## monoclinic Cs2Pb2Br3Cl3 (#8)
PET-OMat-S (machine-learned potential) results
Hill shear modulus: 6.64 GPa
E_Hill: 17.40 GPa
maximum phonon frequency at Γ (simulation cell): 176.1 1/cm
energy of mixing ΔE_mix (reference states: CsPbBr3 and CsPbCl3, both in space group Cmcm): 2.826 meV/atom
Voigt-Reuss-Hill Poisson ratio ν_VRH: 0.310
longitudinal wave velocity of the polycrystalline aggregate: 2.325 km s⁻¹

## tetragonal ScTa3Nb4 (#123)
hybrid DFT (HSE06) results
electronic DOS in a window of about ±0.2 eV centered on the Fermi energy: 1.153 states/eV per atom

## Ga2AlB3N2As4 (Cm)
WC results
remark: doubtful: it includes the strain energy of another functional's geometry
E_f: -0.20 eV per atom

## rhombohedral CaZnC2N4 (#166), (1,1) superlattice
DFT-PBEsol results
incompressibility: 94 GPa

## MgZrPdGa (F-43m)
DFT-PBEsol results
incompressibility: 114 GPa

## orthorhombic laughing gas (#62), under an applied pressure of 4 GPa
rVV10 results
remark: without LO-TO splitting
highest-frequency Γ mode without LO–TO splitting: 2251 1/cm

## tetragonal Ta2Co (#140), (001)-plane biaxial strain: -3%, cell clamped out of plane
DFT-PBEsol results
lowest zone-center optical phonon frequency (negative if imaginary): 117.7 1/cm

## Sr6AsP3 (Cm)
hybrid DFT (HSE06) results
remark: doubtful: it includes the strain energy of another functional's geometry
energy of mixing ΔE_mix (reference states: Sr3P2 and Sr3As2, both in space group P-3m1): 1.975 meV/atom

## cubic barium aluminum tantalate (#225)
DFT-PBEsol results
static dielectric constant κ: 23.6

## tetragonal AgCuHgGeSe4 (#82)
N12 results
E_f: -0.20 eV per atom

## trigonal GeSi5 (#156)
hybrid DFT (HSE06) results
volume per atom: 20.5 Å³/atom

## orthorhombic GaAl2P2Sb (#44)
hybrid DFT (HSE06) results
calculated lowest direct bandgap: 1.468 eV

## hexagonal zirconium monoxide (#189), +1.6% [1-100] uniaxial strain, lateral dimensions fixed
DFT (r2SCAN) results
electronic DOS in a window of about ±0.2 eV centered on the Fermi energy: 0.034 states/eV per atom
E_strained − E_unstrained: 3.635 meV/atom
uniaxial tensile stress (negative in compression): 5.593 GPa

## trigonal Ru5Ge (#164), in the unit cell of Fe5Ge
hybrid DFT (HSE06) results
remark: without LO-TO splitting
highest-frequency Γ mode without LO–TO splitting: 288 1/cm

## hexagonal NiSn (#194)
PET-OMat-S (machine-learned potential) results
lowest zone-center optical phonon frequency (negative if imaginary): 130.9 1/cm

## orthorhombic BaMgN12 (#22)
hybrid DFT (HSE06) results
remark: doubtful
directional harmonic mean hole mass ⟨1/mh*⟩⁻¹: 2.006 m_0

## rhombohedral AsRhF6 (#148)
HISS results
calculated lowest direct bandgap: 4.486 eV

## monoclinic barium digermanate (#15)
DFT (r2SCAN) results
remark: without LO-TO splitting
highest-frequency Γ mode without LO–TO splitting: 826 1/cm

## BaSiF6 (R-3m), +1% uniaxial strain along [0001]
MS0 results
E_strained − E_unstrained: 0.228 meV/atom
uniaxial tensile stress (negative in compression): 1.085 GPa

## CsBrF2 (Pnnm), at 8 GPa
DFT (r2SCAN) results
unit cell dimension a: 4.350 Å
cell parameter along the b axis: 6.951 Å
c-axis lattice parameter: 5.230 Å
theoretical density: 5.268 g/cm³
nearest-neighbor distance averaged over all atoms: 2.163 Å
shortest F–neighbor distance in the first coordination shell: 1.960 Å

## orthorhombic Sc4S4TeSe (#44)
mTASK results
remark: doubtful
electron effective mass m*: 2.49 m_0

## chalcopyrite-type NaPN2
PET-OMat-S+D3(BJ) (machine-learned potential) results
volume per atom: 10.7 Å³/atom
experiment: volume = 10.78 Å³/atom (diffraction)

## cubic ScNbAl4 (#216)
hybrid DFT (HSE06) results
incompressibility: 122 GPa

## orthorhombic TiPt4Al (#65), +2% isotropic strain within the (001) plane
EAM (force field) results
remark: doubtful: it relaxed to a cell whose proportions differ from the given one's by over 8%; without LO-TO splitting
highest-frequency Γ mode without LO–TO splitting: 298 1/cm

## tetragonal Al2GeSe (#122)
DFT (LDA) results
lowest zone-center optical phonon frequency (negative if imaginary): 80.15 1/cm

## theta-Al2Cu (#140)
PET-OMAD-S (machine-learned potential) results
remark: without LO-TO splitting
highest-frequency Γ mode without LO–TO splitting: 318 1/cm

## Pd2Ni (I4/mmm), +1% uniaxial strain along [001]
hybrid DFT (HSE06) results
calculated VBM–CBM gap: 0.00 eV

## orthorhombic ordered Ta2W0.5Mo0.5 (#38)
DFT (r2SCAN) results
calculated VBM–CBM gap: 0.00 eV

## rhombohedral SnZnS2 (#160), under an applied pressure of 1 GPa
hybrid DFT (HSE06) results
calculated VBM–CBM gap: 1.35 eV

## triclinic Au2ZnGeTe2Se2 (#1)
DFT-PBEsol results
incompressibility: 25 GPa

## trigonal ZrSnSe3Te (#156)
DFT (r2SCAN) results
electronic DOS in a window of about ±0.2 eV centered on the Fermi energy: 0.171 states/eV per atom

## orthorhombic HfSn2GeO8 (#71)
DFT (r2SCAN) results
directional harmonic mean hole mass ⟨1/mh*⟩⁻¹: 1.613 m_0